Computed values

Q: What does v2-sregTM give for a neutral vacant Ta site (Va_Ta) in Ta2W3C5 (space group No. 38) (30-atom cell)?
A: The density of electronic states g(E) within roughly 0.4 eV on either side of the Fermi level is 0.433 states/eV per atom.

Task: estimate the HSE12s result for Mn replacing Cu (Mn_Cu) in Rh2CuSi (space group No. 225) (1 in 8).
Answer: density of electronic states g(E) within roughly 0.4 eV on either side of the Fermi level 0.221 states/eV per atom, near-E_F spin polarization -9.27 %, net spin magnetization integrated over the cell 5.724 Bohr magnetons and largest atomic spin magnetic moment 4.312 Bohr magnetons

Q: What does HSE06 give for Mo substituting for Al in PdAl2 (space group Fm-3m) (1 in 32)?
A: The density of electronic states g(E) within roughly 0.4 eV on either side of the Fermi level is 0.340 states/eV per atom.

Q: What does r2SCAN+SOC give for Pd5Au2Cu (space group No. 139)?
A: The density of electronic states g(E) within roughly 0.4 eV on either side of the Fermi level is 0.974 states/eV per atom.

Task: estimate the r2SCAN result for a neutral Ta vacancy in Ta2NbWRu2 (space group Cmmm) (24-atom cell).
Answer: density of electronic states g(E) within roughly 0.4 eV on either side of the Fermi level 0.429 states/eV per atom

Task: estimate the r2SCAN result for I substituting for S in 2H-TaS2 (space group P63/mmc) (1 in 16) (remark: doubtful: the cells may differ in a second way, such as a distortion that only some of them made, so their differences needn't come from the stated change).
Answer: density of electronic states g(E) within roughly 0.4 eV on either side of the Fermi level 0.464 states/eV per atom

Task: estimate the PBEsol result for Mg replacing Pt (Mg_Pt) (next to 2 Cu and 10 Pt) in Pt7Cu (space group No. 225) (1 in 28).
Answer: density of electronic states g(E) within roughly 0.4 eV on either side of the Fermi level 1.099 states/eV per atom

Q: What does r2SCAN+SOC give for a neutral vacant Pd site (Va_Pd) in ScPdAuAg (space group No. 119) (32-atom cell)?
A: The density of electronic states g(E) within roughly 0.4 eV on either side of the Fermi level is 0.427 states/eV per atom.

Task: estimate the r2SCAN+rVV10 result for the neutral Co self-interstitial (Co_i) in NbCo2Te3 (space group No. 11) (24-atom cell).
Answer: density of electronic states g(E) within roughly 0.4 eV on either side of the Fermi level 0.410 states/eV per atom, near-E_F spin polarization -46.80 %, net spin magnetization integrated over the cell 11.75 Bohr magnetons and largest atomic spin magnetic moment 1.926 Bohr magnetons

Q: What does PBEsol give for Fe2CoNi4 (space group No. 139)?
A: The density of electronic states g(E) within roughly 0.4 eV on either side of the Fermi level is 1.342 states/eV per atom, the near-E_F spin polarization is -37.10 % and the largest atomic spin magnetic moment is 2.445 Bohr magnetons.

Task: estimate the PBEsol result for a neutral vacant La site (Va_La) (site 2 of 2) in La6CuSe5 (space group No. 12) (36-atom cell).
Answer: density of electronic states g(E) within roughly 0.4 eV on either side of the Fermi level 0.629 states/eV per atom

Q: What does r2SCAN give for Mn4Co5Ni (space group No. 123)?
A: The density of electronic states g(E) within roughly 0.4 eV on either side of the Fermi level is 0.824 states/eV per atom, the near-E_F spin polarization is 13.82 % and the largest atomic spin magnetic moment is 3.278 Bohr magnetons.

Task: estimate the HSEsol result for Zr2InN (space group No. 194).
Answer: density of electronic states g(E) within roughly 0.4 eV on either side of the Fermi level 0.305 states/eV per atom

When CoPt (P4/mmm) is measured, the ordered moment is 1.7 μB (for Co, on a powder).
Q: What does LDA give for fct CoPt?
A: The density of electronic states g(E) within roughly 0.4 eV on either side of the Fermi level is 1.306 states/eV per atom, the near-E_F spin polarization is -37.01 % and the largest atomic spin magnetic moment is 1.671 Bohr magnetons.

Task: estimate the r2SCAN result for N replacing C (N_C) in orthorhombic dimolybdenum carbide (1 in 8).
Answer: density of electronic states g(E) within roughly 0.4 eV on either side of the Fermi level 0.570 states/eV per atom

Q: What does LDA give for TaMo3S3Se5 (space group P3m1)?
A: The density of electronic states g(E) within roughly 0.4 eV on either side of the Fermi level is 0.234 states/eV per atom.

Task: estimate the SOGGA result for neutral C in an interstitial position (C_i) in ZrPtIn5 (space group No. 123) (28-atom cell).
Answer: density of electronic states g(E) within roughly 0.4 eV on either side of the Fermi level 0.420 states/eV per atom

Task: estimate the PBEsol result for Pb replacing In (Pb_In) (11-fold site) in Sc3Ni2In4 (space group No. 174) (1 in 12).
Answer: density of electronic states g(E) within roughly 0.4 eV on either side of the Fermi level 0.422 states/eV per atom

Task: estimate the PBEsol result for Ti2Ir2Co2ZnGa (space group No. 115).
Answer: density of electronic states g(E) within roughly 0.4 eV on either side of the Fermi level 0.471 states/eV per atom, near-E_F spin polarization 37.68 % and largest atomic spin magnetic moment 0.568 Bohr magnetons

Task: estimate the BLYP result for Al replacing B (Al_B) (site 3 of 4) in FeCo2NiB4 (space group No. 6) (1 in 16).
Answer: density of electronic states g(E) within roughly 0.4 eV on either side of the Fermi level 0.385 states/eV per atom

Task: estimate the HSE06 result for Ni replacing Si (Ni_Si) in Sc5Si3 (space group No. 193) (1 in 12).
Answer: density of electronic states g(E) within roughly 0.4 eV on either side of the Fermi level 0.490 states/eV per atom

Q: What does r2SCAN+SOC give for Fe replacing Ir (Fe_Ir) in HfIrRhSn (space group No. 119) (20% Fe) (remark: doubtful: the average over energy may be far from the value at the Fermi level itself, and can even change the other way)?
A: The density of electronic states g(E) within roughly 0.4 eV on either side of the Fermi level is 0.309 states/eV per atom.

Task: estimate the PBEsol result for a neutral vacant Sb site (Va_Sb) (site 1 of 3) in Sr2AgCu3Sb4 (space group No. 115) (30-atom cell).
Answer: density of electronic states g(E) within roughly 0.4 eV on either side of the Fermi level 0.303 states/eV per atom

Q: What does r2SCAN+D3(BJ) give for a neutral vacant Pd site (Va_Pd) (next to 10 Cu and 2 Pd) in Pd3Cu5 (space group No. 65) (32-atom cell)?
A: The density of electronic states g(E) within roughly 0.4 eV on either side of the Fermi level is 0.414 states/eV per atom.

Q: What does WC give for La2PtGe3 (space group No. 25)?
A: The density of electronic states g(E) within roughly 0.4 eV on either side of the Fermi level is 0.480 states/eV per atom.

Q: What does r2SCAN give for Sb substituting for Si in Zr5Si3N (space group P63/mcm) (1 in 12)?
A: The density of electronic states g(E) within roughly 0.4 eV on either side of the Fermi level is 0.399 states/eV per atom.

Task: estimate the LDA result for La replacing Nb (La_Nb) in 2H-niobium disulphide (1 in 8).
Answer: density of electronic states g(E) within roughly 0.4 eV on either side of the Fermi level 0.657 states/eV per atom

Q: What does r2SCAN give for a neutral vacant Pd site (Va_Pd) in Ti6IrPd (space group No. 200) (32-atom cell)?
A: The density of electronic states g(E) within roughly 0.4 eV on either side of the Fermi level is 1.344 states/eV per atom.

Task: estimate the r2SCAN+SOC result for neutral H in an interstitial position (H_i) in Fe2TlS2 (space group No. 139) (25-atom cell).
Answer: density of electronic states g(E) within roughly 0.4 eV on either side of the Fermi level 0.503 states/eV per atom

Q: What does PBEsol give for a neutral vacant C site (Va_C) in Ta2RhC (space group No. 166) (28-atom cell)?
A: The density of electronic states g(E) within roughly 0.4 eV on either side of the Fermi level is 0.636 states/eV per atom.

Task: estimate the PBEsol result for La2Ir4GaSi3 (space group No. 21).
Answer: density of electronic states g(E) within roughly 0.4 eV on either side of the Fermi level 0.556 states/eV per atom

Q: What does r2SCAN give for Ti replacing Co (Ti_Co) in L21 MnCo2Sn (1 in 16)?
A: The density of electronic states g(E) within roughly 0.4 eV on either side of the Fermi level is 0.469 states/eV per atom, the near-E_F spin polarization is 2.45 %, the net spin magnetization integrated over the cell is 41.46 Bohr magnetons and the largest atomic spin magnetic moment is 3.558 Bohr magnetons.